Simulation summary

Crystal & Space group & Case & Theory & Volume per atom [Å3/atom] & measured \\
\hline
Si$_{3}$C$_{5}$ & P$\bar{4}$3m & (001) plane strained biaxially by -0.75% & PBE & 9.2 & - \\
HfZrC$_{2}$ & P4/mmm & - & PBEsol & 12.5 & - \\
CoNiSi$_{4}$ & P4/mmm & (001) plane strained biaxially by +3% & GFN1-xTB (tight binding) & 14.5 & - \\
Fe$_{2}$CoPtNi$_{4}$ & Pmm2 & - & PBEsol & 11.3 & - \\
AlCu & P$\bar{6}$m2 & [1$\bar{1}$00] axis strained uniaxially by +1% & PBEsol & 13.4 & unstrained AlCu (C2/m): volume = 14.03 Å³/atom (diffraction) \\
SnSi3 & C2/m & - & PET-MAD-S 1.6 (machine-learned potential) & 23.3 & - \\
TiMoGe$_{2}$Si$_{2}$ & C2 & (100) plane strained biaxially by -1.2% & PBEsol & 14.1 & - \\
SmLaSb$_{2}$Te$_{2}$ & P4mm & (100) plane strained biaxially by -1.5% & PBEsol & 28.7 & - \\